{"formula": "tetragonal La4BiS3", "sg": "I4/mmm", "xc": "r2SCAN+rVV10", "formation energy [eV atom⁻¹]": -2.1}
{"formula": "Fe3Al2Si4", "sg": "Cmcm", "case": "(010) surface, no spin", "xc": "r²SCAN", "surface energy [J/m²]": 1.9}
{"formula": "cubic Nb4Ga2C", "sg": "F-43m", "xc": "r²SCAN", "formation energy [eV atom⁻¹]": -0.5}
{"formula": "hexagonal Pt2InSn2", "sg": "P6_3/mmc", "xc": "r²SCAN", "ρ_calc [g cm⁻³]": 11.47, "ΔE vs. competing phases [meV per atom]": 28, "cohesive energy Ec [eV atom⁻¹]": 4.61, "total DOS at the Fermi energy [per eV per atom]": 0.34}
{"formula": "MgZn", "sg": "Pmma", "case": "(001) surface", "xc": "r²SCAN", "work function [eV]": 3.7}
{"formula": "triclinic Ba4Sn11RuO16", "sg": "P1", "xc": "HSEsol", "magnetization M [Bohr magnetons per atom]": 0.0}
{"formula": "rhombohedral Bi2MgSnO6", "sg": "R3", "xc": "r²SCAN", "STH level depth [eV]": 1.38, "self-trapping energy of the hole polaron [eV]": 0.57}
{"formula": "orthorhombic NiSi", "sg": "Pmmn", "xc": "r²SCAN", "mean atomic volume [Å³ per atom]": 11, "lab value": "NiSi (Pnma): volume 12.15 Å³/atom (diffraction)"}
{"formula": "orthorhombic HfGeSe3 (1 0 1)", "sg": "Pnma", "xc": "r2SCAN+rVV10", "surface energy [J/m²]": 0.2}
{"formula": "cubic Zr3Zn2O", "sg": "P4_132", "xc": "revTPSS", "mean atomic volume [Å³ per atom]": 16}
{"formula": "triclinic CaMg7Zn24O32", "sg": "P1", "xc": "r2SCANh", "formation energy [eV atom⁻¹]": -2.0}
{"formula": "InAsO3", "sg": "Pnma", "xc": "HSE", "calculated min. direct gap [eV]": 3.44, "ρ_calc [g cm⁻³]": 6.32, "ΔE vs. competing phases [meV per atom]": 70}
{"formula": "KCuTe", "sg": "P63/mmc", "xc": "the study of doping limits (r2SCAN+rVV10, against HSE06's band edges)", "VBM-referenced Fermi energy at the hole-doping limit [eV]": -1.33, "E_CBM − E_pin for n-type doping [eV]": 1.29}
{"formula": "Sr4V4O11", "sg": "Pm", "xc": "HSE", "magnetization M [Bohr magnetons per atom]": 0.0}
{"formula": "orthorhombic Mn2Pt5Ge", "sg": "Pbam", "xc": "r²SCAN", "elongation of the equilibrium crystal shape": 1.03, "Wulff shape flatness": 1.014, "area fraction of the dominant facet family in the Wulff shape [%]": 36, "area-weighted mean surface energy from the Wulff construction [J/m²]": 1.56, "E_form (5 nm NP) [eV atom⁻¹]": -0.391, "sphericity Ψ of the equilibrium particle shape": 0.93}
{"formula": "Tb2MgGe2", "sg": "P4/mbm", "case": "(210) surface", "xc": "r²SCAN", "surface energy [J/m²]": 1.4}